{"formula": "Ta3WMo3", "sg": "R3m", "case": "under biaxial strain of -1.5% in the (0001) plane", "xc": "PET-OMat-S (machine-learned potential)", "volume [Å³ per atom]": 16.5}
{"formula": "SnS (stannous sulfide)", "sg": "Pnma", "case": "-2% [001] uniaxial strain", "xc": "DFT-PBEsol", "volume [Å³ per atom]": 23.2, "experiment": "unstrained SnS (Pnma): volume = 24.54 Å³/atom (diffraction)"}
{"formula": "InNaO", "sg": "P-42m", "xc": "MACE-MPA-0 (machine-learned potential)", "volume [Å³ per atom]": 21.8}
{"formula": "ZnTiCl6", "sg": "R-3", "xc": "DFT-PBEsol", "volume [Å³ per atom]": 21.2}
{"formula": "LaPTe3", "sg": "P21/m", "xc": "DFT-PBE", "volume [Å³ per atom]": 30.1}
{"formula": "Li5HfP3", "sg": "C2/c", "case": "under biaxial strain of -0.8% in the (001) plane", "xc": "DFT-PBE", "volume [Å³ per atom]": 17.6}
{"formula": "Na6BiSbO8", "sg": "P2", "case": "under biaxial strain of -3% in the (100) plane", "xc": "SevenNet-0 (machine-learned potential)", "volume [Å³ per atom]": 12.7}
{"formula": "K2PdC2", "sg": "P-3m1", "xc": "DFT-r2SCAN", "volume [Å³ per atom]": 23.8}
{"formula": "CsBa2PCl2", "sg": "P-6m2", "xc": "DFT (LDA)", "volume [Å³ per atom]": 34.1}
{"formula": "Ti3Co3Ge2Si", "sg": "P-6", "case": "under biaxial strain of -0.75% in the (10-10) plane", "xc": "DFT-PBEsol", "volume [Å³ per atom]": 13.0}
{"formula": "WMoO6", "sg": "Amm2", "xc": "DFT-PBEsol", "volume [Å³ per atom]": 14.0}
{"formula": "Sn2HfTiO6", "sg": "Fm-3m", "xc": "DFT (LDA)", "volume [Å³ per atom]": 12.5}
{"formula": "CuAu-ordered GaAlN2", "xc": "DFT-r2SCAN", "volume [Å³ per atom]": 11.1}
{"formula": "Zn2PCl", "sg": "P3m1", "case": "under biaxial strain of +1% in the (0001) plane", "xc": "PBE+D3", "volume [Å³ per atom]": 22.6}
{"formula": "simple cubic elemental silicon", "case": "under biaxial strain of -2% in the (111) plane", "xc": "DFT (LDA)", "volume [Å³ per atom]": 15.7, "experiment": "unstrained Si (Fd-3m): volume = 20.02 Å³/atom (diffraction)"}
{"formula": "Li4NbO4", "sg": "I4/m", "case": "at 16 GPa", "xc": "DFT-PBEsol", "volume [Å³ per atom]": 9.1}